At the GFN1-xTB (tight binding) level, HfGeSi4N8 (space group I-4) (+1.5% uniaxial strain along [001]) (remark: doubtful) shows a hole mass (harmonic mean over directions) of 6.388 m_e.
At the GGA-PBE level, Al2CuRu (space group Cmme) shows a formation energy of -0.49 eV/atom.
At the GGA-PBE level, hcp Ni (space group P63/mmc) shows a volume of 10.9 Å³/atom. As measured, Ni (Fm-3m) has a volume of 10.94 Å³/atom (293 K, diffraction).
According to LAK, rock-salt NaBr (-3.6% equibiaxial strain in (001)) has an electron effective mass of 0.33 m_e.